Computed values

| Formula | Symmetry | System | Theory | Remark | Result | experiment |
|---|---|---|---|---|---|---|
| Nb2CN | P-3m1, No. 164 | +1% biaxial strain in the (0001) plane | DFT-PBEsol | - | strain normal to the (0001) plane -0.599 % | - |
| TiPI | P3m1, No. 156 | at 1 GPa | rVV10 | - | volume 24.5 Å³ per atom | - |
| TaVSe5 | I4mm, No. 107 | - | PBE+SOC | - | density of states within about 0.2 eV of the Fermi level 0.672 states/eV per atom | - |
| PbSnO3 | I4/m, No. 87 | - | DFT-PBE | - | density 6.899 g/cm³; mean distance to the nearest neighbour 2.062 Å; lattice constant a 13.53 Å; lattice constant c 3.936 Å; mean distance from the Sn site to its 4 nearest neighbours 2.042 Å | PbSnO3 (phase not stated): density 8.1 g/cm³ |
| ilmenite-type LiNbO3 | R-3 | -1.2% biaxial strain in the (0001) plane | HSE06@PBE | - | calculated band gap 5.87 eV | unstrained LiNbO3 (trigonal, R3c): band gap 4.0 eV |
| ordered InSe0.5S0.5 | - | 2D slab | DFT-PBE | doubtful | ionization potential 6.42 eV | - |
| V2AlC MAX phase | P63/mmc | +2% biaxial strain in the (0001) plane | DFT-r2SCAN | - | volume 12.2 Å³ per atom | - |
| MgZn2O3 | P3m1 | P3m1 order with 17% unlike pairs | MACE-MPA-0+D3(BJ) (machine-learned potential) | - | volume 12.0 Å³ per atom | - |
| NaBiSn2O6 | P4mm, No. 99 | at 4.5 GPa | DFT-r2SCAN | - | change in volume -2.919 % | - |
| YLuSi2O7 | C2, No. 5 | - | DFT-r2SCAN | doubtful | hole mass (harmonic mean over directions) 2.546 m_e | - |
| EuTiO3 | Pm-3m | +1.2% biaxial strain in the (110) plane | DFT-PBEsol | - | net moment 1.37 μB per atom | unstrained EuTiO3 (perovskite, slightly tetragonal at low temperature, I4/mcm): saturation moment per atom 1.346 μB (powder, SQUID magnetometry) |
| HfN | P6_3/mmc, No. 194 | - | DFT-PBEsol | - | density of states within about 0.2 eV of the Fermi level 0.271 states/eV per atom; mean Fermi velocity 5.180 10⁵ m/s | - |